Calculated properties

1. Hf₂ZrGeSi₂N₈ (C2), [010] axis strained uniaxially by +1%: vdW-DF-cx (remark: doubtful) directional harmonic mean hole mass ⟨1/m_h*⟩⁻¹ 1.412 m0
2. SrCu₃Mn₄O₁₂ (Im3̄): PBE+U atomic volume 10 Å3/atom
3. ZnGeN₂ (P2₁/c): SevenNet-0 (machine-learned potential) atomic volume 12 Å3/atom [measured: ZnGeN2 (Pna21): volume 11.40 Å³/atom (diffraction)]
4. KNbO₃ (Amm2), shear strain of +1.5% between the [100] and [010] directions: DFT-PBEsol total energy per atom referenced to zero strain 0.822 meV atom⁻¹, shear stress 1.365 GPa
5. AlB₂N₃ (C2/m), external pressure of 1 GPa: rev-vdW-DF2 atomic volume 10 Å3/atom
6. Ga₃AlO₆ (R3), -3% (0001) biaxial strain: DFT (LDA) computed smallest valence-to-conduction band gap at the same k-point 3.338 eV [measured: Al0.5Ga1.5O3 (alloy, monoclinic beta, C2/m): band gap 5.15 eV (film, XPS energy loss onset)]
7. PbSnSTe (Pmm2): DFT (LDA) atomic volume 29 Å3/atom
8. Mn2Cu3 (I4/mmm), -1% uniaxial strain along [100]: MACE-MPA-0 (machine-learned potential) total energy per atom referenced to zero strain 0.021 meV atom⁻¹, σ (uniaxial, tension positive) -0.062 GPa
9. ScGe2SbTe5 (P3m1), +2.4% biaxial strain in the (0001) plane: GW (G₀W₀@PBE) computed smallest valence-to-conduction band gap at the same k-point 0.558 eV
10. B2 TiRu (Pm3̄m), external pressure of 3 GPa: DFT-PBEsol cell parameter a 3.032 Å, mass density 8.874 g/cc, mean nearest-neighbour (NN) spacing 2.626 Å, shortest Ru–neighbor distance in the first coordination shell 2.626 Å, longest Ru–neighbour distance in the first coordination sphere 2.626 Å, change in cell volume -1.248 % [measured: TiRu (B2, Pm-3m) at ambient pressure: a = 3.07 Å]
11. Sr₂HfTiO₆ (Pmm2), shear strain of +4.5% between the [010] and [100] directions: DFT-PBEsol mean nearest-neighbour (NN) spacing 2.087 Å, shortest O–neighbor distance in the first coordination shell 1.839 Å, longest O–neighbour distance in the first coordination sphere 2.065 Å
12. Cd₄Mn₂S₃Se₃ (P3m1): PBEsol+U magnetic moment per atom 0.8 Bohr magnetons per atom